Computed values

rhombohedral RhPt3Sb8 (space group R-3, No. 148), (0001) facet, 11.1-Å-thick slab / SOGGA / work function 4.44 eV
orthorhombic HfTi3O8 (space group Immm, No. 71) / PBE0 / ΔH_mix relative to TiO2 (P42/mnm) and HfO2 (P42/mnm) 21.95 meV/atom
tetragonal Ni2B (space group I4/mcm, No. 140), Be at the Ni position (BeNi), 1 in every 16 substituted / r2SCAN / substitutional energy -0.25 eV
Fe2Si (space group P-62m) / PBEsol+DMFT / largest long-lived d-shell local moment in the paramagnetic state 1.695 Bohr magnetons / highest instantaneous on-site magnetic moment of the d electrons 2.228 Bohr magnetons
tetragonal La2Rh3GaSi4 (space group P-4m2, No. 115), neutral Si monovacancy (VSi) (site 1 of 3), relative to the pure elements, supercell of 30 atoms / TM (remark: doubtful: it includes the strain energy of another functional's geometry) / formation energy E_f 2.40 eV
tetragonal Mg2Rh3In (space group P4/mmm, No. 123), (101) facet, 11.9-Å-thick slab / PET-MAD-S 1.6 (machine-learned potential) / surface energy γ 1.88 J m-2
rhombohedral InNbO3 (space group R-3, No. 148), atomically thin sheet, 1 monolayer / HSE06 / calculated Eg^dir 3.375 eV
Ni3CuAl4 (space group Pmmm), Zn substituting for Al (next to 8 Ni), 1 in 16 / PBEsol / substitutional energy 0.74 eV
monoclinic CuAgHgSiS4 (space group Pc, No. 7) / PET-OMat-S (machine-learned potential) / transverse wave speed cT in a polycrystalline solid 2.035 km/s / Debye temperature derived from elastic moduli 245.8 K
hexagonal Ga2S3 / mBEEF (remark: doubtful: it includes the strain energy of another functional's geometry) / formation energy -0.77 eV/atom [lab value: Ga2S3 (Cc): formation enthalpy = -516 kJ/mol (298 K, thermochemical tables)]
tetragonal LaRhNiSi2 (space group P4/nmm, No. 129) / HSE06 / density of states within about 0.2 eV of the Fermi energy 0.258 states/eV per atom
trigonal HgBiAs (space group P3m1, No. 156), neutral Hg monovacancy (VHg), 27 atoms/cell / HSE06 / density of states within about 0.4 eV of the Fermi energy 0.197 states/eV per atom